DFT results

Calculations on K2Au2SnS4 (space group P-1, triclinic) with HSE06 hybrid DFT (remark: it relaxed far from the starting structure) yield an average volume per atom of 32.3 A^3/atom. Experiment gives K2Au2SnS4 (P-1) a volume of 26.85 Å³/atom (diffraction).
Calculations on LaPO4 (space group P21/c) (on the r2SCAN structure) with G0W0 from r2SCAN yield a theoretical smallest direct band-gap energy Eg,dir of 9.17 eV. Experimentally, it has an optical gap of 8.0 eV (host exciton creation energy near 10 K).
Calculations on ytterbium (space group Fm-3m, cubic) with HSE06+D3 yield an a-axis length of 5.330 Å. When it is measured, a = 5.46 Å (fcc, 298 K).
With HSEsol, we obtain for chalcopyrite zinc germanium diarsenide an E_f of -0.22 eV per atom. Experimentally, it has a formation enthalpy of -73.2 kJ/mol.
Calculations on CuAl2-type iron digermanide with DFT (PBEsol) yield a spin magnetic moment of Fe of 1.36 Bohr magnetons. As measured, it has an ordered moment of 1 μB (for Fe, 4.2 K, approximate).
With HSE06 hybrid DFT, we obtain for Li2EuGeS4 (space group I-42m, tetragonal) an E_f of -1.37 eV per atom.
With r2SCAN+D3, we obtain for Na2Ta4O11 (space group R-3c, rhombohedral) a theoretical smallest direct band-gap energy Eg,dir of 4.15 eV. In experiments on Na2Ta4O11 (R-3c), the smallest direct gap is 4.5 eV (powder, UV-vis diffuse reflectance).
With LAK, we obtain for bismuth tellurium chloride (space group P6_3mc, hexagonal) an a-axis length of 4.396 Å and a lattice parameter c of 12.733 Å. Experimentally, it has a = 4.241 Å.
With HSEsol, we obtain for cattierite (cobalt disulphide) a theoretical electronic band gap of 0.00 eV. Experiment gives it a band gap of 0 eV (a metal, no gap).
Calculations on orthorhombic lithium tetrahydridoborate (single point on the r2SCAN geometry) with RPA yield an E_f of -0.36 eV per atom. As measured, it has a formation enthalpy of -184.72 kJ/mol, or -0.31908 eV/atom (298 K).
Calculations on α-Sr3(PO4)2 (space group R-3m) with SCAN yield an average volume per atom of 12.6 A^3/atom. Experimentally, it has a volume of 12.76 Å³/atom (diffraction).
With vdW-DF3-opt2, we obtain for Na7Co2O6 (space group C2/c, monoclinic) (remark: in its own antiferromagnetic order) a net magnetic moment μ of 0.00 Bohr magnetons per atom.
Calculations on cubic Laves phase HoPt2 with rVV10 yield an E_f of -1.07 eV per atom.
Calculations on bixbyite yttrium sesquioxide with r2SCAN+D4 yield a single-crystal elastic constant C33 of 224 GPa, a single-crystal elastic constant C44 of 75.2 GPa and a single-crystal elastic constant C66 of 75.2 GPa. Measurements on Y2O3 (Ia-3) find a C44 of 67 GPa (cubic, single crystal, 298 K).
Calculations on ZnCo2O4 (space group Fd-3m) (on the r2SCAN+U structure) with PBE0 yield a theoretical electronic band gap of 4.72 eV. Measurements on ZnCo2O4 (Fd-3m) find an optical gap of 2.26 eV (film, optical transmission).
Calculations on caesium silver bismuth bromide (space group Fm-3m, cubic) with SCAN yield an isotropic shear modulus of 10.0 GPa, an isotropic Young's modulus of 26.6 GPa, an isotropic transverse contraction ratio of 0.329, a single-crystal elastic constant C11 of 43.7 GPa, a single-crystal elastic constant C12 of 17.0 GPa and a single-crystal elastic constant C13 of 17.0 GPa. Experiment gives it a Young's modulus of 22.6 GPa, a C11 of 40.2 GPa (single crystal, 293 K, Brillouin light scattering) and a C12 of 19.4 GPa (single crystal, 293 K, Brillouin light scattering).